SnBa<sub>2</sub>CsS<sub>4</sub>Cl (P2<sub>1</sub>/c, No. 14) by RPBE → heat of formation -1.5 eV/atom
cesium hexafluorohafnate (P-3m1, No. 164) by HSE06 (remark: without LO-TO splitting) → maximum zone-center phonon frequency (no LO-TO splitting) 579 1/cm
Ta<sub>4</sub>Ba<sub>5</sub>O<sub>15</sub> (P-3m1, No. 164) by HSE06, corrected for spin-orbit coupling → computed E<sub>g</sub>^dir 4.56 eV
Gd2O3 (Ia-3) by r²SCAN0 → total magnetic moment per atom 0.0 μ_B/atom
α-iron orthosilicate by MS2 → heat of formation -1.8 eV/atom [experimental value: formation enthalpy -1479.4 kJ/mol, or -2.1904 eV/atom (fayalite, 298 K, assessed for consistency with phase equilibria)]
Ag<sub>2</sub>KPS<sub>4</sub> (I-42m, No. 121) by r²SCAN+rVV10 → E<sub>coh</sub> 3.48 eV/atom
defect chalcopyrite zinc gallium selenide (I-4, No. 82) by HSE06+D3 → lattice constant a 5.479 angstrom, lattice parameter c 10.770 angstrom [experimental value: a = 5.496, c = 10.99 Å (defect chalcopyrite, 298 K, structure assignment uncertain)]
Sn<sub>5</sub>Ba (P6/mmm, No. 191) by vdW-DF-cx → volume per atom 29 Å^3/atom
C54 titanium disilicide (Fddd, No. 70) by HSEsol → heat of formation -0.6 eV/atom [experimental value: formation enthalpy -0.554 eV/atom (mass spectrometry)]
tetragonal silver gallium sulfide by r²SCAN+rVV10 (remark: without LO-TO splitting) → maximum zone-center phonon frequency (no LO-TO splitting) 367 1/cm [experimental value: highest zone-centre phonon 368.3 cm⁻¹ (E(TO) mode)]
stannite-type copper zinc germanium selenide by rVV10 → lattice constant a 5.693 angstrom, lattice parameter c 11.396 angstrom [experimental value: a = 5.606 Å (reported as stannite, Cu/Zn disorder likely, X-ray diffraction)]
MnSiO3 (P21/c) by vdW-DF3-opt2 (remark: in its own antiferromagnetic order) → total magnetic moment per atom 0.0 μ_B/atom
orthorhombic samarium chromite by revPBE+D3 → heat of formation -2.7 eV/atom
Bi<sub>2</sub>Pb<sub>3</sub>S<sub>6</sub> (Cmcm, No. 63) by B3LYP (remark: it relaxed far from the starting structure) → lattice constant a 4.185 angstrom, lattice constant b 13.953 angstrom, lattice parameter c 21.158 angstrom [experimental value: a = 4.09, b = 13.58, c = 20.51 Å (diffraction, on the paper's own axes)]
orthorhombic Fe<sub>7</sub>C<sub>3</sub> (Pnma, No. 62) by optB88-vdW → volume per atom 9 Å^3/atom [experimental value: volume 9.31 Å³/atom (diffraction)]
trirutile magnesium tantalate by HSE06 → heat of formation -3.0 eV/atom
SnCoTi (F-43m, No. 216) by revPBE+D3 → spin moment per Ti atom 0.27 Bohr magnetons, spin moment per Co atom 0.31 Bohr magnetons
rock salt europium telluride by HSEsol → volume per atom 35 Å^3/atom [experimental value: volume 35.68 Å³/atom (diffraction)]
cesium metavanadate (Pbcm, No. 57) by r²SCAN0 → computed E<sub>g</sub>^dir 5.97 eV
AgTe (Pnma) by LDA (remark: it relaxed far from the starting structure) → heat of formation 0.0 eV/atom
Zr<sub>5</sub>Ge<sub>3</sub> (P6<sub>3</sub>/mcm, No. 193) by r²SCAN → total magnetic moment per atom 0.0 μ_B/atom
wurtzite cadmium selenide (P6<sub>3</sub>mc, No. 186) by RPBE → c<sub>33</sub> 66.6 GPa, c<sub>44</sub> 12.6 GPa, c<sub>66</sub> 13.8 GPa [experimental value: C33 84.51 GPa (single crystal, 300 K), C44 13.17 GPa (hexagonal, single crystal, constant electric field), C66 14.45 GPa (single crystal, 298 K, constant electric field)]
PbCl2-type ThS2 (Pnma) by MS2 → volume per atom 22 Å^3/atom [experimental value: volume 22.25 Å³/atom (diffraction)]
Mo<sub>4</sub>Y<sub>2</sub>O<sub>15</sub> (P2<sub>1</sub>/c, No. 14) by PBE → heat of formation -2.5 eV/atom
tetragonal barium tungstate by r²SCAN0 → c<sub>33</sub> 88.4 GPa, c<sub>44</sub> 29.8 GPa, c<sub>66</sub> 38.0 GPa
Y2Fe14B (P42/mnm) by revPBE+D3 → heat of formation -0.1 eV/atom
lithium nitrate (R-3c, No. 167) by vdW-DF2 → lattice constant a 4.753 angstrom, lattice parameter c 15.321 angstrom [experimental value: a = 4.692, c = 15.215 Å (single crystal, single-crystal X-ray diffraction)]
Ti<sub>2</sub>GeC MAX phase (P6<sub>3</sub>/mmc, No. 194) by SCAN → longitudinal sound velocity 7.58 km/s, shear wave velocity 4.54 km/s, T<sub>D</sub> 633 K [experimental value: Debye temperature 728 K (211 MAX phase, from elastic constants)]
gamma′-Ni3Al (Pm-3m) by RPBE → volume per atom 12 Å^3/atom
wurtz-kesterite SnZnLi<sub>2</sub>Se<sub>4</sub> by r²SCAN → volume per atom 25 Å^3/atom [experimental value: volume 24.45 Å³/atom (296 K, diffraction)]
half-Heusler SnPtMn by vdW-DF2 → spin moment per Mn atom 3.87 Bohr magnetons [experimental value: ordered moment 3.52 μB (cubic half-Heusler, for Mn, 2 K, powder neutron diffraction)]
ytterbium hexaboride (Pm-3m, No. 221) by B3LYP → computed E<sub>g</sub>^dir 0.42 eV [experimental value: band gap 0.3 eV (approximate, between B 2p valence and Yb 5d conduction states)]